Computed values

formula, space group, system, functional, remark, maximum zone-center phonon frequency (no LO-TO splitting) [cm⁻¹], experiment
zinc(II) oxide (ZnO), -, +1% uniaxial strain along [1-100], rigid-ion Morse (force field), without LO-TO splitting, 656, "ZnO (P63mc): highest zone-centre phonon 552 cm⁻¹ (the silent B1 mode, at 10 K, by inelastic neutron scattering, on a single crystal)"
BiSbTe₅, "Cm, No. 8", -, PET-MAD-S 1.6+D3(BJ) (machine-learned potential), without LO-TO splitting, 179, -
HgCd₃O₄, "Pmmm, No. 47", +1.5% uniaxial strain along [010], BEEF-vdW, without LO-TO splitting, 375, -
Ga₂TeSe, "P6̄m2, No. 187", +1.2% uniaxial strain along [11-20], PET-OMAD-S+D3(BJ) (machine-learned potential), without LO-TO splitting, 295, -